First-principles data

| Formula | Symmetry | Case | Method | Average volume per atom [Å3/atom] | experiment |
|---|---|---|---|---|---|
| ordered Sn<sub>0.375</sub>Si<sub>0.625</sub> | P-43m | - | vdW-DF-cx | 25.4 | - |
| GaN | R3m | - | PET-MAD-S 1.6 (machine-learned potential) | 11.4 | GaN (P63mc): volume 11.52 Å³/atom (diffraction) |
| Pb<sub>3</sub>Ge<sub>3</sub>S<sub>2</sub>Se<sub>2</sub>Te<sub>2</sub> | Cm | - | SG4 | 25.9 | - |
| Ba<sub>2</sub>TaSnO<sub>6</sub> | P4/mmm | -1.5% uniaxial strain along [110] | r²SCAN+SOC | 14.4 | - |